First-principles data

## monoclinic AlC (space group No. 12)
r²SCAN+rVV10 results
mass per unit volume: 2.87 g cm⁻³
energy relative to the most stable decomposition products: 252 meV atom⁻¹
energy of cohesion: 5.67 eV/atom
N(EF): 0.24 per eV per atom

## CdI2-type SiS₂ (space group No. 164)
r²SCAN+rVV10 results
shear elastic modulus: 32 GPa
tensile modulus: 79 GPa

## monoclinic ordered Sr₀.₅Ca₀.₅FeAs₁.₅P₀.₅ (space group No. 6)
PBEsol results
incompressibility: 78 GPa

## MnIrBe2 (space group Fm-3m), (100) surface
r2SCAN results
surface formation energy: 2.3 J/m^2

## cristobalite-type BAsO₄
r2SCAN results
ΔHf: -1.8 eV/atom

## tetragonal MnGeSb₂ (space group No. 122)
r²SCAN+rVV10 results
ΔHf: 0.1 eV/atom

## hexagonal MnO (space group No. 187)
r²SCAN+U results
volume per atom: 17 Å³ per atom
observed: MnO (Fm-3m): volume 10.96 Å³/atom (diffraction)

## rhombohedral VMoO₃ (space group No. 161)
r²SCAN+U results
mass per unit volume: 5.85 g cm⁻³
energy relative to the most stable decomposition products: 18 meV atom⁻¹

## orthorhombic Cu₂C (space group No. 58)
r2SCAN results
ΔHf: 0.9 eV/atom

## rhombohedral ordered Hg₀.₅Cd₀.₅Te (space group No. 160)
r²SCAN+rVV10 results
shear elastic modulus: 13 GPa
tensile modulus: 36 GPa

## orthorhombic CmSI (space group No. 59)
r²SCAN+rVV10 results
volume per atom: 36 Å³ per atom

## spinel MgSc₂Se₄(111) surface
r²SCAN+rVV10 results
surface formation energy: 0.8 J/m^2

## hexagonal TiZnSn (space group No. 194)
the learned potential PET-MAD, at its own relaxed structure and not DFT's results
V0 (MLIP-relaxed structure): 17.49 Å³ per atom
MLFF-predicted E_form after MLFF relaxation: -0.161 eV/atom
MLIP energy above competing phases (MLIP-relaxed structures): 131 meV atom⁻¹

## Cu2ZnGe2 (space group P-3m1)
r2SCAN results
ΔHf: 0.2 eV/atom

## monoclinic RbInGeCl₆ (space group No. 7)
r2SCAN results
magnetization M: 0.0 μ_B/atom

## rhombohedral Y₂Mn₃Al(112̄3) surface (space group No. 166)
r2SCAN results
surface formation energy: 1.4 J/m^2

## rhombohedral FrFe₂Cl₇ (space group No. 166)
r²SCAN+U results
mass per unit volume: 2.88 g cm⁻³
energy relative to the most stable decomposition products: 309 meV atom⁻¹

## monoclinic Ge₃As₂Se₃ (space group No. 3)
r²SCAN+rVV10 results
ΔHf: -0.2 eV/atom

## Cu2IrO4 (space group P4122)
r2SCAN results
volume per atom: 11 Å³ per atom

## monoclinic Y₃ThFe₆Rh₂Ge₈ (space group No. 8)
r2SCAN results
magnetization M: 0.0 μ_B/atom

## triclinic Bi₂AlO₅ (space group No. 1), without spin polarization
r²SCAN+U+rVV10 results
volume per atom: 13 Å³ per atom

## triclinic BiRuO₄ (space group No. 2)
HSE06 results
computed energy gap: 2.0 eV

## orthorhombic CuAuGeSe₃ (space group No. 23)
r²SCAN+rVV10 results
volume per atom: 23 Å³ per atom

## rhombohedral TlOsO₃ (space group No. 148)
r2SCAN results
magnetization M: 0.0 μ_B/atom

## monoclinic Co₂Pd₇Te₆ (space group No. 5)
r2SCAN results
ΔHf: -0.3 eV/atom

## orthorhombic TiRu₃B₂ (space group No. 26)
r2SCAN results
volume per atom: 11 Å³ per atom

## Cu3MoO3 (space group C2/m)
r2SCAN results
volume per atom: 13 Å³ per atom

## orthorhombic Cs₃Ba₂SrBi₃(102) surface (space group No. 38)
r²SCAN+rVV10 results
surface formation energy: 0.4 J/m^2

## orthorhombic CdSnSb₂ (space group No. 51)
r²SCAN+rVV10 results
ΔHf: 0.0 eV/atom

## orthorhombic Fr₆Te₂S (space group No. 62)
r²SCAN+rVV10 results
ΔHf: -1.2 eV/atom

## monoclinic Li₂MgIn₂VO₆ (space group No. 12)
r²SCAN+U results
max. atomic moment: 2.26 μB
magnetization: 0.00 T
energy of the lowest non-ferromagnetic order relative to the ferromagnetic state: -1 meV per magnetic atom

## monoclinic InAlSe₂S (space group No. 9)
r2SCAN results
ΔHf: -0.9 eV/atom